DFT results

| formula | space group | case | experimental value | method | calculated smallest direct gap [eV] |
|---|---|---|---|---|---|
| LaNbO4 | P-4m2, No. 115 | at 12 GPa | LaNbO4 (monoclinic fergusonite, C2/c) at ambient pressure: band gap = 4.35 eV (powder, UV-vis diffuse reflectance) | GGA-PBE | 1.765 |